Computed values

| compound | symmetry | case | theory | cell volume per atom [Å³ per atom] | lab value |
|---|---|---|---|---|---|
| silver metavanadate (AgVO3) | R-3 | - | r²SCAN | 11.9 | AgVO3 (C2/c): volume 14.08 Å³/atom (diffraction) |
| LuScTi4Co6 | I4/mmm | under 7.5 GPa pressure | r²SCAN | 13.7 | - |
| Sc2InS | R-3m | - | PET-OMat-S (machine-learned potential) | 21.1 | - |
| WMoSi2 | P4mm | - | PBEsol | 13.8 | - |
| wurtzite cadmium oxide | - | - | r²SCAN | 16.5 | CdO (Fm-3m): volume 12.95 Å³/atom (diffraction) |
| Ag2CuTaTe4 | P-42m | - | r²SCAN | 30.9 | - |
| Sc7AlN8 | P4/mmm | - | PET-OMAD-S (machine-learned potential) | 10.8 | - |
| Ag2CuAsO4 | P1 | - | PBEsol | 13.2 | - |